When MoW2S9 in Cmmm, orthorhombic is calculated with PET-MAD-S 1.6 (machine-learned potential), the bulk modulus is 79 GPa.

When NaLuTi2O6 in Amm2, orthorhombic (pressurized to 5 GPa) is calculated with AM05, the hole mass (harmonic mean over directions) is 1.436 m_e.

We ran PET-MAD-S 1.6 (machine-learned potential) on MgCu2PbTe4 in I-4, tetragonal and found that its volume is 31.0 Å³ per atom.

We ran HSE on CrAl3O6 in R3, rhombohedral (pressurized to 6 GPa) and found that its largest spin moment on one atom is 2.863 μB.

When rock-salt LuSe in Fm-3m is calculated with PET-OMAD-S (machine-learned potential), the volume is 22.0 Å³ per atom. As measured, LuSe (Fm-3m) has a volume of 21.67 Å³/atom (diffraction).

When In3AlP2Sb2 in R3m, rhombohedral is calculated with GGA-PBE (remark: without LO-TO splitting), the highest zone-center phonon frequency is 323 cm⁻¹.

When GaCdInO4 in R3m (at 7.5 GPa) is calculated with PBE+D3(BJ), the computed band gap is 0.88 eV.

We ran PET-MAD-S 1.6 (machine-learned potential) on MgNbMo2 in P2/m, monoclinic and found that its lowest optical phonon at the zone centre (negative if imaginary) is 135.2 cm⁻¹.